Calculated properties

In2GaN3 in P3m1, #156, -4.5% biaxial strain in the (0001) plane, other dimensions held by PET-OMat-S (machine-learned potential) -> E(ε) − E(0) 62.31 meV/atom, mean in-plane stress (negative in compression) -16.71 GPa
H3OBr, 2D form by WC -> ionization potential 7.1 eV
hexagonal close-packed Zr by DFT-LDA (remark: without LO-TO splitting) -> maximum zone-center phonon frequency (no LO-TO splitting) 169 cm⁻¹
CuInO2 in P-6m2, #187 by GGA-PBEsol -> mean atomic volume 13 A^3/atom [measured: CuInO2 (R-3m): volume = 13.60 Å³/atom (diffraction)]
Pd8Ta3Si in P-6m2, #187 by SevenNet-0 (machine-learned potential) -> lowest Γ-point phonon frequency excluding acoustic modes (imaginary reported as negative) -53.91 cm⁻¹
ordered AlAs0.5P0.5 in P-4m2, #115, -1% uniaxial strain along [110] by GFN1-xTB (tight binding) -> mean atomic volume 21 A^3/atom
Co5Pd3SiGe3 in P3m1, #156 by MACE-MPA-0 (machine-learned potential) -> elastic stiffness c44 40.30 GPa, Poisson's ratio from the Hill-averaged bulk and shear moduli 0.425, speed of sound (longitudinal, polycrystalline) 4.622 km s⁻¹, transverse elastic wave velocity in the polycrystal 1.672 km s⁻¹, Debye temperature from elastic wave velocities 239.7 K
AgBr, sheet, on the lattice of AgI by r2SCAN+D3(BJ) -> electron affinity χ 4.3 eV
α-CsPbBr3, +1.6% uniaxial strain along [111], other dimensions held by GGA-PBEsol -> orientationally averaged effective hole mass (harmonic average) 0.141 m_e, E(ε) − E(0) 0.854 meV/atom, uniaxial stress σ (positive in tension) 0.401 GPa [measured: unstrained CsPbBr3 (Pnma): hole mass = 0.26 m_e (angle-resolved photoelectron spectroscopy)]
InGaPAs in P3m1, #156, +0.75% uniaxial strain along [0001] by GGA-PBEsol -> mean atomic volume 24 A^3/atom
MnFeIrNi5 in Pmm2, #25 by GGA-PBE -> magnetization M 1.1 μB per atom
KLiNb2O6 in R3, #146 by MACE-MPA-0 (machine-learned potential) -> Voigt–Reuss–Hill shear modulus 28.41 GPa, Young's modulus (Voigt–Reuss–Hill average) 71.74 GPa, elastic stiffness c11 162.7 GPa, elastic stiffness c12 72.62 GPa, elastic stiffness c13 17.59 GPa, elastic stiffness c33 40.23 GPa